cubic B4PN3 [P-43m] was studied in MACE-MPA-0 (machine-learned potential), where its arithmetic mean of the Voigt and Reuss shear moduli equals 102.8 GPa, its aggregate Young's modulus Y (VRH) equals 267.1 GPa, its C11 equals 309.0 GPa, its C12 equals 178.5 GPa, its C44 equals 139.4 GPa and its Poisson's ratio (Voigt–Reuss–Hill average) equals 0.299. cubic K2AgInCl6 [Fm-3m] was studied in PET-OMAD-S (machine-learned potential), where its arithmetic mean of the Voigt and Reuss shear moduli equals 9.57 GPa, its aggregate Young's modulus Y (VRH) equals 26.10 GPa, its C11 equals 52.89 GPa, its C12 equals 21.22 GPa, its C44 equals 6.75 GPa and its Poisson's ratio (Voigt–Reuss–Hill average) equals 0.363. Within SevenNet-0 (machine-learned potential), rhombohedral Eu2OSe [R-3m] is found to have an arithmetic mean of the Voigt and Reuss shear moduli of 21.15 GPa, an aggregate Young's modulus Y (VRH) of 57.10 GPa, a C11 of 86.15 GPa, a C12 of 63.78 GPa, a C13 of 43.53 GPa and a C33 of 96.69 GPa. Within MACE-MPA-0 (machine-learned potential), tetragonal Sr2MgReS6 [I4/m] (remark: doubtful: it relaxed to a cell whose proportions differ from the given one's by over 8%) is found to have an arithmetic mean of the Voigt and Reuss shear moduli of 20.84 GPa, an aggregate Young's modulus Y (VRH) of 56.57 GPa and a ΔE relative to Fm-3m of -84.44 meV atom⁻¹. Within PET-OMat-S (machine-learned potential), trigonal CdGeNAs [P3m1] is found to have an arithmetic mean of the Voigt and Reuss shear moduli of 29.84 GPa, an aggregate Young's modulus Y (VRH) of 77.77 GPa, a C11 of 120.6 GPa, a C12 of 49.39 GPa, a C13 of 28.37 GPa and a C33 of 138.7 GPa. Within PBEsol, ZnTe [F-43m] is found to have an arithmetic mean of the Voigt and Reuss shear moduli of 24.48 GPa, an aggregate Young's modulus Y (VRH) of 63.36 GPa, a C11 of 72.47 GPa, a C12 of 40.73 GPa and a C44 of 32.74 GPa. Experimentally, ZnTe (F-43m) has a shear modulus of 23.5 GPa, a Young's modulus of 61.3 GPa (bulk sample, nanoindentation), a C11 of 71.3 GPa (cubic), a C12 of 40.7 GPa (cubic) and a C44 of 31.2 GPa (300 K). trigonal InAlNSb [P3m1] was studied in PET-OMat-S (machine-learned potential), where its arithmetic mean of the Voigt and Reuss shear moduli equals 18.80 GPa, its aggregate Young's modulus Y (VRH) equals 51.40 GPa, its C11 equals 86.69 GPa, its C12 equals 58.68 GPa, its C13 equals 40.69 GPa and its C33 equals 130.6 GPa. Within Stillinger-Weber (force field), trigonal CdHg3Zn2Te6 [P3m1] is found to have an arithmetic mean of the Voigt and Reuss shear moduli of 17.02 GPa, an aggregate Young's modulus Y (VRH) of 45.51 GPa, a C11 of 74.85 GPa, a C12 of 36.71 GPa, a C13 of 31.57 GPa and a C33 of 69.28 GPa. Within rigid-ion Morse (force field), cubic BaZrO3 [Pm-3m] (started as Amm2) is found to have an arithmetic mean of the Voigt and Reuss shear moduli of 104.3 GPa, an aggregate Young's modulus Y (VRH) of 262.3 GPa, a C11 of 375.9 GPa, a C12 of 82.81 GPa, a C44 of 82.80 GPa and a ΔE relative to Pm-3m of 0.00 meV atom⁻¹. In the lab, BaZrO3 (Pm-3m) shows a shear modulus of 103 GPa and a Young's modulus of 243 GPa. MgO [Fm-3m] was studied in r²SCAN, where its arithmetic mean of the Voigt and Reuss shear moduli equals 138.2 GPa, its aggregate Young's modulus Y (VRH) equals 326.6 GPa, its C11 equals 321.1 GPa, its C12 equals 96.33 GPa and its C44 equals 158.6 GPa. As measured, it has a shear modulus of 132 GPa (periclase, 298 K, polycrystalline average), a Young's modulus of 300 GPa (rock-salt), a C11 of 297 GPa (rocksalt, quoted experiment), a C12 of 93 GPa (periclase, single crystal, 298 K) and a C44 of 148 GPa (single crystal, 298 K, adiabatic). orthorhombic PdAu7 [Cmmm] was studied in EAM (force field), where its arithmetic mean of the Voigt and Reuss shear moduli equals 30.36 GPa and its aggregate Young's modulus Y (VRH) equals 85.98 GPa. ScN [P63mc] (on the lattice of InN) was studied in PET-MAD-S 1.6 (machine-learned potential), where its arithmetic mean of the Voigt and Reuss shear moduli equals 48.34 GPa, its aggregate Young's modulus Y (VRH) equals 124.7 GPa, its C11 equals 174.3 GPa, its C12 equals 77.32 GPa, its C13 equals 68.59 GPa and its C33 equals 125.7 GPa. Sr4BiNbO8 [C2/m] was studied in SevenNet-l3i5 (machine-learned potential), where its arithmetic mean of the Voigt and Reuss shear moduli equals 40.40 GPa and its aggregate Young's modulus Y (VRH) equals 104.8 GPa. Within PET-OMat-S (machine-learned potential), rhombohedral RuBi2FeO6 [R3] is found to have an arithmetic mean of the Voigt and Reuss shear moduli of 33.32 GPa, an aggregate Young's modulus Y (VRH) of 90.31 GPa, a C11 of 187.9 GPa, a C12 of 127.6 GPa, a C13 of 71.15 GPa and a C33 of 103.7 GPa. Within SevenNet-0 (machine-learned potential), Fe14CoNi [Cmmm] is found to have an arithmetic mean of the Voigt and Reuss shear moduli of 54.59 GPa, an aggregate Young's modulus Y (VRH) of 148.9 GPa, a Poisson's ratio (Voigt–Reuss–Hill average) of 0.364, a longitudinal wave velocity of the polycrystalline aggregate of 5.653 km s⁻¹, a transverse elastic wave velocity in the polycrystal of 2.614 km s⁻¹ and a Debye temperature (elastic) of 386.3 K. Within PBEsol, BaCdF4 [R-3m] is found to have an arithmetic mean of the Voigt and Reuss shear moduli of 14.21 GPa, an aggregate Young's modulus Y (VRH) of 40.22 GPa, a C11 of 88.22 GPa, a C12 of 76.38 GPa and a C13 of 66.45 GPa.